formula, space group, case, lab value, method, result
WAl4, Cm, -, -, r²SCAN, atomic volume 15.8 Å³/atom
lead hafnate, R3c, -, "PbHfO3 (perovskite, Pbam): band gap 3.4 eV (optical measurement)", HSE06, theoretical band-gap energy 4.02 eV
RbCuO2, Cmcm, start: r²SCAN, -, G0W0@r²SCAN, "lowest direct QP gap from one-shot GW starting from r2SCAN 3.67 eV; Eg,dir − Eg (G0W0 on r2SCAN) 0.39 eV"
Na2LiAlF6, I41/acd, -, -, r²SCAN+rVV10, theoretical band-gap energy 7.80 eV
KRhGe, P4/nmm, -, -, optB88-vdW, atomic volume 23.8 Å³/atom
Na4BN2(N3), P2/m, -, -, HSE06, theoretical Eg (direct) 3.18 eV
BaAlO(BO3), P3, -, -, GGA-PBEsol, E_f -2.85 eV atom⁻¹
BaMn2Bi2, P-3m1, -, -, r²SCAN, density ρ 6.85 g cm⁻³; E_hull (compound itself excluded from the hull) 49 meV atom⁻¹; cohesive energy 3.11 eV atom⁻¹
Hf2SnGeTe6, Cm, "gap: G0W0, wavelength: 1064, thickness: 500", -, r²SCAN+rVV10, theoretical Kane energy EP of the lowest direct interband transition 0.01 eV
LuPtSn, F-43m, -, -, r²SCAN, density ρ 11.69 g cm⁻³; E_hull (compound itself excluded from the hull) 11 meV atom⁻¹; cohesive energy 5.54 eV atom⁻¹; N(EF) 0.82 per eV per atom
Ca2BeN2, I4/mmm, -, -, "an independent-particle absorption spectrum (r²SCAN, shifted to HSE06's gap)", ε∞ (IPA) 4.90; spread of the absorption onset energy E_onset between polarisations 0.41 eV; theoretical absorption onset relative to the band gap 0.97 eV
Pd5CdP, P4/mmm, -, -, "phonons alone in PBEsol, at 300 K", electron mean free path at 300 K 15.6 nm